DFT results

Crystal	Symmetry	System	Functional	Remark	Calculated bandgap [eV]	measured
tetragonal intermetallic Fe4CoAl(1 1 0)	P4/mmm	7.9 Å film	HSE06	-	0.00	-
monoclinic ordered TaPtSi0.25Ge0.75	Pm	-	PBEsol	-	0.00	-
Ge5Si	P21	-	HSE06	-	1.11	-
orthorhombic Si4C3Ge	Pmc2_1	-	EV93	-	0.72	-
SrMgZnSb2O8	P3	-	HSE06	doubtful: two programs disagree under PBEsol	3.83	-
tetragonal intermetallic Ti2Rh(0 0 1)	I4/mmm	4.8 Å film	HSE06	-	0.00	bulk Ti2Rh (phase not stated): band gap = 0 eV (a metal, no gap)
tetragonal intermetallic HfTaNb(1 0 0)	I4mm	8.4 Å film	PBEsol	-	0.00	-
tetragonal cesium magnesium chloride (Cs2MgCl4)	I4/mmm	(1 0 0) facet, 12.6 Å film	N12-SX	-	5.15	-
orthorhombic BaTeI(0 1 0)	Immm	13.0 Å film	PBEsol	-	1.25	-
tetragonal intermetallic Ni4Zn	I4/m	-	HSE06	-	0.00	-
ZrNbFe2P2	Pmn21	-	HSE03	-	0.00	-
monoclinic Bi2Sb4SeTe8	Cm	isolated sheet, 2 layers	HSE06+D3	-	0.83	-
rhombohedral barium tin oxide (BaSnO3)	R-3c	-	PBEsol	-	0.84	BaSnO3 (cubic perovskite, Pm-3m): band gap = 3.17 eV (single crystal, 5 K, optical absorption)
monoclinic hafnium niobium cobalt silicide (HfNbCoSi2)	C2/m	(0 1 0) facet, 5.7 Å film	PBEsol	-	0.00	-
hexagonal strontium aluminum arsenide (SrAl2As2)	P6_3/mmc	(11-20) facet, 6.0 Å film	PBEsol+D3(BJ)	-	0.00	-
rutile vanadium dioxide(1 0 0)	-	11.3 Å film	PBEsol	-	0.00	bulk VO2 (monoclinic): band gap = 0.7 eV (semiconducting phase below 67 C)